First-principles data

We ran PBE+U on CrSbO$_3$ (R3c, rhombohedral) and found that its volume is 13 Å^3/atom.
We ran DFT (PBEsol) on ZrVS4 (Pc) (spins ferromagnetic) and found that its maximum site-projected spin moment is 1.099 μ_B.
We ran DFT (PBE) on LiNaTa$_2$O$_6$ (P4/mmm, tetragonal) and found that its lowest ω$_{opt}$(Γ) (< 0 if imaginary) is -208.8 cm⁻¹, its one-third of the trace of the high-frequency dielectric tensor is 5.224, its static refractive index n(0) averaged over directions is 2.286 and its n$_e$ − n$_o$ is 0.002.
When Sc$_2$GaN$_3$ (I4/mmm, tetragonal) is calculated with PET-OMAD-S (machine-learned potential), the stiffness matrix element C44 is 163.9 GPa, the ν$_{VRH}$ is 0.207, the longitudinal wave speed c$_L$ in a polycrystal is 8.764 km s⁻¹, the polycrystalline transverse sound velocity is 5.325 km s⁻¹ and the Θ$_D$ (elastic) is 795.9 K.
We ran r2SCAN+D4 on LaAlO$_3$ (Imma, orthorhombic) and found that its calculated band-gap energy is 4.2 eV. Experiment gives LaAlO3 (perovskite) a band gap of 5.6 eV (d-state bandgap).
When Si$_7$C (Amm2, orthorhombic) (-3.6% biaxial strain in the (001) plane) is calculated with DFT (PBE), the density of states within about 0.2 eV of the Fermi energy is 0.114 states/eV per atom, the energy difference ΔE with respect to the unstrained lattice is 27.36 meV/atom and the mean biaxial stress (tension positive) is -6.926 GPa.
We ran HSE06 hybrid DFT on Al$_3$InN$_4$ (Pm$\bar{3}$m, cubic) and found that its calculated minimum direct band gap is 4.515 eV.
When CsCaH$_3$ (Pm$\bar{3}$m, cubic) (+2% biaxial strain in the (111) plane, other dimensions held) is calculated with DFT-LDA (remark: without LO-TO splitting), the highest optical phonon frequency at Γ is 1046 cm⁻¹.
We ran r2SCAN meta-GGA on Ba$_2$ScTaO$_6$ (P4/mmm, tetragonal) (-3.6% biaxial strain in the (001) plane, other dimensions held) (remark: doubtful) and found that its hole effective mass (harmonic mean over directions) is 1.604 mₑ.
We ran MACE-MPA-0 (machine-learned potential) on KMoIn$_2$F$_6$ (Fm$\bar{3}$m, cubic) and found that its volume is 20 Å^3/atom.
When La3PbN (Pm-3m) (at 1 GPa) is calculated with PET-MAD-S 1.6 (machine-learned potential) (remark: without LO-TO splitting), the highest optical phonon frequency at Γ is 259 cm⁻¹.
We ran DFT (PBEsol) on a two-dimensional crystal of CdHgBr$_4$ and found that its average two-dimensional elastic modulus E$_{2D}$ is 18.07 N/m.
When CdHgSTe (Pmm2, orthorhombic) (+1% biaxial strain in the (001) plane) is calculated with DFT (PBE), the volume is 32 Å^3/atom.
We ran EAM (force field) on Fe$_2$CoPt (Pmmm, orthorhombic) and found that its bulk modulus is 170 GPa.
We ran r2SCAN meta-GGA on InAlN$_2$ (C2/m, monoclinic) and found that its average In-site bond length (6 nearest neighbors) is 2.251 Å.
When γ-TaNO is calculated with DFT (PBEsol) (remark: doubtful), the hole effective mass (harmonic mean over directions) is 1.058 mₑ.
When ScIn$_2$GaO$_6$ (P$\bar{6}$m2, hexagonal) (at 4 GPa) is calculated with HSEsol, the calculated minimum direct band gap is 3.444 eV.
When CoPt$_3$Si$_8$ (Cmmm, orthorhombic) is calculated with MACE-MPA-0 (machine-learned potential), the volume is 16 Å^3/atom.
When VNbO$_4$ (P$\bar{4}$2$_1$m, tetragonal) is calculated with CHGNet 0.3.0 (machine-learned potential), the volume is 12 Å^3/atom.
When GeSi2 (Cm) (+0.75% uniaxial strain along [001]) is calculated with DFT (PBE), the hole effective mass (harmonic mean over directions) is 0.176 mₑ, the energy difference ΔE with respect to the unstrained lattice is 0.447 meV/atom and the uniaxial tensile stress (negative in compression) is 0.911 GPa.
We ran DFT-LDA on CuIn$_2$Al$_3$O$_8$ (Cm, monoclinic) (-1.5% biaxial strain in the (001) plane) and found that its volume is 11 Å^3/atom.
We ran PBE+U on GdFe$_4$Ga$_8$ (I4/mmm, tetragonal) and found that its unit-cell parameter a is 8.752 Å and its unit-cell edge length c is 5.070 Å.
When B33 CuZr (-1.5% biaxial strain in the (100) plane) is calculated with EAM (force field) (remark: doubtful: it relaxed to a cell whose proportions differ from the given one's by over 8%), the energy difference ΔE with respect to the unstrained lattice is 3.941 meV/atom and the mean biaxial stress (tension positive) is -2.190 GPa.
We ran PET-OMAD-S (machine-learned potential) on PbSi (Pm$\bar{3}$m, cubic) and found that its volume is 23 Å^3/atom.
We ran MEAM (force field) on MnFe$_2$CoNi$_8$ (Pmm2, orthorhombic) (remark: without LO-TO splitting) and found that its highest optical phonon frequency at Γ is 305 cm⁻¹.
We ran DFT (PBE) on Al3AsSb2 (P3m1) and found that its volume is 28 Å^3/atom.
We ran PET-OMAD-S (machine-learned potential) on SiO$_2$ (C2/c, monoclinic) and found that its volume is 15 Å^3/atom. As measured, it has a volume of 17.22 Å³/atom (diffraction).
When InGaAl2Sb4 (Cm) (-1% uniaxial strain along [001]) is calculated with DFT (PBEsol), the unit-cell parameter a is 14.61 Å, the unit-cell parameter b is 4.421 Å, the unit-cell edge length c is 7.558 Å, the ρ$_{calc}$ is 5.013 g cm⁻³, the nearest-neighbor distance averaged over all atoms is 2.663 Å and the shortest In nearest-neighbour distance is 2.776 Å.
We ran DFT (PBEsol) on Hf$_3$Bi (P6$_3$/mmc, hexagonal) (on the lattice of Ti3Bi) and found that its density of states within about 0.2 eV of the Fermi energy is 0.909 states/eV per atom.
We ran DFT-LDA on PbSnS$_2$ (P3m1, trigonal) (on the lattice of PbZnS2) and found that its density of states within about 0.2 eV of the Fermi energy is 0.428 states/eV per atom and its average Fermi velocity is 4.792 10⁵ m/s.
When Cs$_2$HfCl$_3$I$_3$ (R3m, rhombohedral) is calculated with SevenNet-l3i5 (machine-learned potential), the volume is 43 Å^3/atom.
When LaRbS2 (R-3m, rhombohedral) (-1.2% biaxial strain in the (10-10) plane) is calculated with DFT (PBEsol) (remark: without LO-TO splitting), the highest optical phonon frequency at Γ is 241 cm⁻¹.